First-principles data

Calculations on Ni4AuCuSn2 in Amm2 (-0.5% uniaxial strain along [100]) with PBEsol yield a calculated band gap of 0.00 eV.
Calculations on AuAgSn3 in C2 with WC yield a calculated band gap of 0.00 eV.
Calculations on Sr2TiNbO6 in I4/m (+2% biaxial strain in the (001) plane) with PBE yield a calculated band gap of 0.00 eV.
With PBE, we obtain for Y2Ni2BiSb in R3m a calculated band gap of 0.26 eV.
Calculations on alpha-CdSO4 (-1.5% biaxial strain in the (001) plane) with PBE0@PBE yield a calculated band gap of 5.80 eV.
With PBE0@PBE, we obtain for YInGa4Al2N8 in Pm (+2.4% uniaxial strain along [100], other dimensions held) a calculated band gap of 3.14 eV.
Calculations on ordered W0.5Mo0.5N in P-3m1 (+1% biaxial strain in the (0001) plane, other dimensions held) with PBEsol yield a calculated band gap of 0.00 eV.
With PBE, we obtain for Fe2O3 in R-3c (-3% uniaxial strain along [0001]) a calculated band gap of 0.00 eV. Experimentally, unstrained Fe2O3 (α, corundum type, R-3c) has a band gap of 2.1 eV.
With PBE, we obtain for ScGaN2 in P3m1 (on the lattice of InGaN2) a calculated band gap of 2.26 eV.
Calculations on GaAl2N2P in P21 (+3% uniaxial strain along [100], other dimensions held) with GLLB-SC yield a calculated band gap of 3.95 eV.
Calculations on Ga2Al2N3P in Pm with HSE06@PBE yield a calculated band gap of 1.23 eV.
With PBEsol, we obtain for SiC7 in P-43m (+2.4% biaxial strain in the (001) plane) a calculated band gap of 1.91 eV.
With rev-vdW-DF2, we obtain for MoPtSe2Te2 in P3m1 a calculated band gap of 0.00 eV.
Calculations on Y2Cl3 in C2/m (+3.6% biaxial strain in the (001) plane, other dimensions held) with HSE06@PBE yield a calculated band gap of 1.18 eV. As measured, Y2Cl3 (C2/m) has an optical gap of 1.14 eV (at room temperature, from optical reflectance, on a pressed powder).
With HSE06@PBE, we obtain for GeSi2O6 in C2 (+1% uniaxial strain along [010]) a calculated band gap of 6.48 eV.
Calculations on NaNbN2 in R-3m (+2% biaxial strain in the (0001) plane) with r2SCAN yield a calculated band gap of 1.39 eV.